First-principles data

[HSE06] AgIn4 (space group I4/m), (100) surface, 3.4 Å film: calculated VBM–CBM gap = 0.0 eV
[HSE12] RbCa2Cl5 (space group Immm), (100) surface, 4.2 Å film: calculated VBM–CBM gap = 6.3 eV
[r2SCAN] Mg₄Cu₃Ge (space group C2/m): calculated VBM–CBM gap = 0.0 eV
[LDA] MgHfNiZn(110) surface (space group F4̄3m), 8.9 Å slab: calculated VBM–CBM gap = 0.0 eV
[HSE06] LaRuIn₄(001) surface (space group Pmma), 14.8 Å slab: calculated VBM–CBM gap = 0.0 eV
[HSE06] Mn₂Fe₂NiPd₂ (space group I4mm): calculated VBM–CBM gap = 0.0 eV
[LDA] NbFe2Te3 (space group P21/m), sheet, 2 layers: calculated VBM–CBM gap = 0.0 eV
[HLE16] BaVAsO₆(112̄0) surface (space group P312), 10.0 Å slab: calculated VBM–CBM gap = 2.1 eV
[r2SCAN] Ca₂Ir₂InSn₃(010) surface (space group Cm), 10.8 Å slab: calculated VBM–CBM gap = 0.0 eV
[PBEsol] Pd₂Ni₂Zn₃(100) surface (space group R3̄m), 10.0 Å slab: calculated VBM–CBM gap = 0.0 eV
[r2SCAN] Pd₂Au₃In₂, slab model of the (100) surface, roughly 9 angstroms thick, using the ordered phase's crystallographic axes, outermost palladium atoms replaced by tin: calculated VBM–CBM gap = 0.0 eV
[HSE06] V3AgS6 (space group R-3), (11-20) surface, 8.2 Å film (remark: doubtful): calculated VBM–CBM gap = 0.4 eV
[HISS] L21 MnRh₂Al(110) surface, 4.2 Å slab: calculated VBM–CBM gap = 0.0 eV
[PBEsol] RuPdP(110) surface (space group F4̄3m), 7.8 Å slab: calculated VBM–CBM gap = 0.0 eV
[OFR2] KRuOCl₄ (space group C2/m): calculated VBM–CBM gap = 0.0 eV
[HSE06] LiMgN (space group F-43m), (110) surface, 5.3 Å film: calculated VBM–CBM gap = 1.7 eV; vs experimental value: bulk LiMgN (alloy, Fm-3m): band gap = 3.2 eV (photoacoustic spectroscopy)
[HSE06+D3] tetragonal BiOBr (space group P4/nmm), 2D sheet, 1L nanosheet: calculated VBM–CBM gap = 3.4 eV; vs experimental value: bulk BiOBr (tetragonal matlockite, P4/nmm): optical gap = 2.64 eV
[HSE03] WCrO₄(010) surface (space group Cmmm), 13.4 Å slab (remark: not the ground state): calculated VBM–CBM gap = 0.0 eV
[HSE06] Ba₂NiZn (space group R3m): calculated VBM–CBM gap = 0.0 eV
[HISS] HfZr5In6 (space group Immm): calculated VBM–CBM gap = 0.0 eV
[r2SCAN+SOC] RuBiAs(001) surface (space group P2₁/c), 9.0 Å slab: calculated VBM–CBM gap = 0.0 eV
[r2SCAN] Cs3PtO4 (space group I4/mmm), (100) surface, 6.7 Å film: calculated VBM–CBM gap = 0.0 eV
[HSE06] Nb₂Mn₃Al (space group P6₃/mmc): calculated VBM–CBM gap = 0.0 eV
[HSE06] Co₃PdNi₆(010) surface (space group P2₁/m), 5.2 Å slab: calculated VBM–CBM gap = 0.0 eV